Q: What does vdW-DF2 give for olivine Co2SiO4?
A: The cell parameter a is 10.570 Å, the b-axis length is 6.110 Å and the c lattice constant is 4.909 Å.
Experimentally, Co2SiO4 (Pnma) has a = 10.304, b = 6.004, c = 4.782 Å (diffraction, on the paper's own axes).

Q: What does AM05 give for LiSrAl3N4 (P-1)?
A: The cell parameter a is 5.836 Å, the b-axis length is 7.472 Å, the c lattice constant is 9.920 Å, the unit cell angle ∠(b, c) is 83.57 deg, the β is 76.81 deg and the γ is 79.56 deg.

Q: What does AM05 give for Ti2Na2As2O (I4/mmm, no. 139)?
A: The cell parameter a is 4.024 Å and the c lattice constant is 15.305 Å.
Experiment gives it a = 4.079, c = 15.316 Å (anti-K2NiF4 type, 280 K, powder neutron diffraction).

Task: estimate the DFT-PBE result for Cs2MgSn3Se8 (P212121).
Answer: cell parameter a 8.077 Å, b-axis length 13.806 Å and c lattice constant 18.815 Å
As measured, it has a = 7.905, b = 12.766, c = 18.474 Å (293 K, diffraction, on the paper's own axes).